Computed values

Compound	Space group	Case	Method	Remark	Result	measured
scandium vanadium boride ScV₂B₆	No. 191	-	optB88-vdW	-	density of states within about 0.2 eV of the Fermi level 0.328 states/eV per atom	-
V-Al compound V₅Al	No. 65	keeping the Nb₅Al lattice	HSE06 hybrid DFT	-	density of states within about 0.2 eV of the Fermi level 0.806 states/eV per atom	-
tantalum monocarbide	No. 63	keeping the TaB lattice	WC	-	density of states within about 0.2 eV of the Fermi level 0.491 states/eV per atom; mean Fermi velocity 6.369 10⁵ m/s	-
platinum palladium telluride PtPdTe₄	No. 164	-	DFT (PBEsol)	doubtful: the average over energy may be far from the value at the Fermi level itself, and can even change the other way	density of states within about 0.2 eV of the Fermi level 0.456 states/eV per atom	-
Ni-Pd-Cu compound Ni₅PdCu₂	No. 139	-	HSE06 hybrid DFT	-	density of states within about 0.2 eV of the Fermi level 0.401 states/eV per atom; spin polarisation near the Fermi level -42.22 %; largest spin moment on one atom 1.111 μB	-
Nb-Sn compound NbSn	No. 198	-	DFT (PBEsol)	-	density of states within about 0.2 eV of the Fermi level 0.504 states/eV per atom	-
L12 titanium trialuminide	No. 221	+1% biaxial strain in (001), no Poisson relaxation	mBEEF	-	density of states within about 0.2 eV of the Fermi level 0.557 states/eV per atom; mean Fermi velocity 5.325 10⁵ m/s; energy relative to the unstrained cell 5.557 meV/atom; mean in-plane stress, positive in tension 3.027 GPa	-
Ba-Mg-Al compound BaMgAl₃	No. 119	keeping the BaMgGa₃ lattice	HISS	-	density of states within about 0.2 eV of the Fermi level 0.280 states/eV per atom	-
KRhF6	R-3	-	r2SCAN meta-GGA	-	density of states within about 0.2 eV of the Fermi level 0.714 states/eV per atom; spin polarisation near the Fermi level -100 %; largest spin moment on one atom 1.107 μB	-
Ta2V2CN3	Pmm2	-	r2SCAN meta-GGA	doubtful: the average over energy may be far from the value at the Fermi level itself, and can even change the other way	density of states within about 0.2 eV of the Fermi level 0.436 states/eV per atom	-
TaZnAl2	P4/mmm	-	r2SCAN+rVV10	-	density of states within about 0.2 eV of the Fermi level 0.378 states/eV per atom; mean Fermi velocity 6.876 10⁵ m/s	-
WNbS4	P-6m2	-	GFN1-xTB (tight binding)	-	density of states within about 0.2 eV of the Fermi level 0.742 states/eV per atom	-
TiInSeS	No. 160	-	HSEsol	-	density of states within about 0.2 eV of the Fermi level 0.444 states/eV per atom; mean Fermi velocity 4.911 10⁵ m/s	-
Rh-Al compound Rh₂Al₃	No. 164	-	DFT (PBEsol)	-	density of states within about 0.2 eV of the Fermi level 0.574 states/eV per atom	-
Nb2AuC	R3m	-	DFT (PBEsol)	-	density of states within about 0.2 eV of the Fermi level 0.670 states/eV per atom; mean Fermi velocity 3.873 10⁵ m/s; shear modulus (Hill average) 71.06 GPa; Young's modulus (Hill average) 191.6 GPa; elastic constant C11 305.2 GPa; elastic constant C12 140.8 GPa	-
Ga2SbN2As	P3m1	-	r2SCAN meta-GGA	-	density of states within about 0.2 eV of the Fermi level 0.136 states/eV per atom; Drude plasma energy (mean over directions) 3.015 eV; Drude plasma energy (in the basal plane) 3.674 eV; Drude plasma energy (along c) 0.520 eV; resistivity times mean free path, ρλ (mean over directions) 36.94 10⁻¹⁶ Ω m²; resistivity times mean free path, ρλ (in the basal plane) 24.94 10⁻¹⁶ Ω m²	-
WMo2AlN4	P3m1	-	HISS+SOC	-	density of states within about 0.2 eV of the Fermi level 0.430 states/eV per atom	-
niobium germanide Nb₂Ge₃	No. 139	-	r2SCAN meta-GGA	-	density of states within about 0.2 eV of the Fermi level 0.470 states/eV per atom; Drude plasma energy (mean over directions) 3.836 eV; Drude plasma energy (in the basal plane) 3.077 eV; Drude plasma energy (along c) 5.021 eV; resistivity times mean free path, ρλ (mean over directions) 18.30 10⁻¹⁶ Ω m²; resistivity times mean free path, ρλ (in the basal plane) 23.96 10⁻¹⁶ Ω m²	-
Mn-Pd-Pb compound MnPd₂Pb	No. 225	(001) in-plane biaxial strain of -1.2%	TM	-	density of states within about 0.2 eV of the Fermi level 0.459 states/eV per atom; mean Fermi velocity 6.661 10⁵ m/s; spin polarisation near the Fermi level -9.03 %; largest spin moment on one atom 3.992 μB; energy relative to the unstrained cell 0.143 meV/atom; mean in-plane stress, positive in tension -0.212 GPa	-
Mn-Co-Sn compound Mn₂CoSn	No. 216	-	DFT-LDA	-	density of states within about 0.2 eV of the Fermi level 1.043 states/eV per atom; mean Fermi velocity 1.032 10⁵ m/s; spin polarisation near the Fermi level 88.61 %; largest spin moment on one atom 2.631 μB	-
Ca2Pd3Zn	R-3m	-	HSE06 hybrid DFT	-	density of states within about 0.2 eV of the Fermi level 0.251 states/eV per atom	-
NiAl	P213	-	DFT (PBEsol)	-	density of states within about 0.2 eV of the Fermi level 0.355 states/eV per atom; shear modulus (Hill average) 85.89 GPa; Young's modulus (Hill average) 219.8 GPa; elastic constant C11 300.8 GPa; elastic constant C12 99.13 GPa; elastic constant C44 77.16 GPa	NiAl (Pm-3m): shear modulus 70 GPa (single crystal, aggregate average of measured single-crystal constants); NiAl (Pm-3m): Young's modulus 195 GPa (single crystal, scanning acoustic microscopy and depth-sensing indentation)
Be-Ti compound Be₅Ti	No. 191	keeping the Be₅Zr lattice	rMS-RPBEl	-	density of states within about 0.2 eV of the Fermi level 0.346 states/eV per atom	-
In₂Al₂N₃Sb	No. 6	+3% biaxial strain in (100), no Poisson relaxation	DFT (PBEsol)	-	density of states within about 0.2 eV of the Fermi level 0.195 states/eV per atom; energy relative to the unstrained cell 20.76 meV/atom; mean in-plane stress, positive in tension 6.189 GPa	-
Al4BP4Sb	R3m	at 3 GPa	DFT (PBEsol)	-	density of states within about 0.2 eV of the Fermi level 0.134 states/eV per atom	-
hcp cadmium metal	No. 194	pressure: 1.5 GPa	SOGGA	-	density of states within about 0.2 eV of the Fermi level 0.224 states/eV per atom; mean Fermi velocity 13.79 10⁵ m/s; Drude plasma energy (mean over directions) 8.174 eV; Drude plasma energy (in the basal plane) 7.719 eV; Drude plasma energy (along c) 9.016 eV; resistivity times mean free path, ρλ (mean over directions) 11.66 10⁻¹⁶ Ω m²	-
nickel diselenide	No. 164	(0001) in-plane biaxial strain of -2.4%	r2SCAN+rVV10	-	density of states within about 0.2 eV of the Fermi level 0.449 states/eV per atom; mean Fermi velocity 4.848 10⁵ m/s; energy relative to the unstrained cell 13.07 meV/atom; mean in-plane stress, positive in tension -4.745 GPa	-
titanium copper nitride Ti₃CuN	No. 194	-	SCAN+rVV10	-	density of states within about 0.2 eV of the Fermi level 0.690 states/eV per atom	-
Sr-Cu-Al compound Sr₂Cu₃Al	No. 8	-	HSE06 hybrid DFT	doubtful: this method may have relaxed the cell to another structure than the given one	density of states within about 0.2 eV of the Fermi level 0.479 states/eV per atom	-
molybdenum carbide Mo₄C₃	No. 65	-	vdW-DF2	-	density of states within about 0.2 eV of the Fermi level 0.435 states/eV per atom	-
Pd-In-Cu compound Pd₅In₂Cu	No. 139	-	DFT (PBEsol)	doubtful	density of states within about 0.2 eV of the Fermi level 0.449 states/eV per atom	-
Au6In	P4/mmm	-	r2SCAN+rVV10	-	density of states within about 0.2 eV of the Fermi level 0.308 states/eV per atom	-